Calculations on Sn2GeSiS8 in Pmmm, No. 47 with PBE yield an E_form of -0.10 eV/atom.

Calculations on Al4GaP5 in I-4m2, No. 119 (+1% biaxial strain in (001), no Poisson relaxation) with LAK yield a computed min. direct gap of 2.389 eV.

Calculations on Sc5InN6 in P-3m1 with PBE (remark: doubtful: it includes the strain energy of another functional's geometry) yield an E_form of -1.54 eV/atom.

With LDA, we obtain for GaP (gallium monophosphide) a computed min. direct gap of 1.665 eV. As measured, it has a smallest direct gap of 2.9 eV (300 K).

With r²SCAN, we obtain for ThTi2O6 (thorium titanate) in C2/m, No. 12 (+3% uniaxial strain parallel to [001]) (remark: without LO-TO splitting) a highest Γ-point phonon frequency of 735 1/cm. When unstrained ThTi2O6 (brannerite (monoclinic), C2/m) is measured, the highest zone-centre phonon is 765 cm⁻¹ (ceramic, Raman spectroscopy).

With r²SCAN, we obtain for CdGeCrO4 in Pnma, No. 62 a largest atomic spin magnetic moment of 3.650 μ_B.

Calculations on monoclinic zirconium(IV) oxide in P21/c, No. 14 with HSE06@PBE yield a computed bandgap of 5.63 eV. Measurements on ZrO2 (P21/c) find a band gap of 5.83 eV (monoclinic, direct).

With PBEsol, we obtain for InAl3Sb2As2 in Amm2 (on the lattice of GaAl3Sb2As2) an average nearest-neighbor distance of 2.516 Å and an average distance from the In site to its 4 nearest neighbors of 2.652 Å.

With r2SCAN+rVV10, we obtain for Rb4Pd3Ni3S8 in C2 (+2% biaxial strain in the (001) plane) a CBM effective mass of 1.12 m_e.

Calculations on TlO4I in F-43m, No. 216 with SevenNet-l3i5 (machine-learned potential) yield a min. optical phonon freq. at Γ (imag. as negative) of -122.8 1/cm.

With PBEsol, we obtain for Nb5ZrCN5 in P3m1, No. 156 (+2% uniaxial strain parallel to [11-20]) an electronic density of states near the Fermi level (within about 0.4 eV) of 0.294 states/eV per atom, a ΔE vs. the undeformed cell of 6.103 meV per atom and a uniaxial normal stress (compression negative) of 9.464 GPa.

Calculations on BAs (boron monoarsenide) in P63/mmc, No. 194 with revTPSS yield a mean atomic volume of 12.2 A^3/atom. When BAs (F-43m) is measured, the volume is 13.63 Å³/atom (diffraction).

With rev-vdW-DF2, we obtain for MoWS4 in P-6m2, No. 187 a mean atomic volume of 17.9 A^3/atom.

With LDA, we obtain for Al2SbAs in Ima2 (remark: doubtful: it includes the strain energy of another functional's geometry) an energy relative to the P-4m2 ordering of 3.263 meV per atom.

Calculations on Nb2CN in Pm, No. 6 with r2SCAN+D3(BJ) yield an electronic density of states near the Fermi level (within about 0.4 eV) of 0.341 states/eV per atom.

With MACE-MPA-0 (machine-learned potential), we obtain for AlRhLi2 in F-43m, No. 216 (+3.6% uniaxial strain parallel to [110]) a ΔE vs. the undeformed cell of 6.222 meV per atom and a uniaxial normal stress (compression negative) of 4.133 GPa.

Calculations on AlNaCs2Cl6 in Fm-3m, No. 225 (under biaxial strain of -2% in the (001) plane) with SevenNet-l3i5 (machine-learned potential) yield a ΔE vs. the undeformed cell of 2.701 meV per atom and an average in-plane stress (tensile positive) of -0.791 GPa.

With GW (G0W0 from LDA), we obtain for AlTaO4 (aluminum orthotantalate) in P-4m2, No. 115 (under 4.5 GPa) a computed bandgap of 4.99 eV.

Calculations on SnF4 (stannic fluoride) in I4/mmm, No. 139 (under biaxial strain of +0.8% in the (001) plane) with HSE06@PBE yield a computed bandgap of 5.50 eV.

With LDA, we obtain for In2AuSb2 in P-1, No. 2 a computed bandgap of 0.00 eV.

With SevenNet-0+D3(BJ) (machine-learned potential), we obtain for AlInO3 in P63/mmc, No. 194 (under 4.5 GPa) a mean atomic volume of 10.8 A^3/atom.

With PBEsol, we obtain for Sn3GeO8 in I-42m, No. 121 (under biaxial strain of -2.4% in the (001) plane) a ΔE vs. the undeformed cell of 16.72 meV per atom and an average in-plane stress (tensile positive) of -10.40 GPa.

With PBEsol, we obtain for Y2NP in R-3m, No. 166 (+0.8% uniaxial strain parallel to [1-100]) an avg. transverse strain ε_T of -0.217 %.

With PBE+D3, we obtain for Na2O (sodium monoxide) in Pn-3m, No. 224 (keeping the Ag2O lattice) a min. optical phonon freq. at Γ (imag. as negative) of -136.2 1/cm.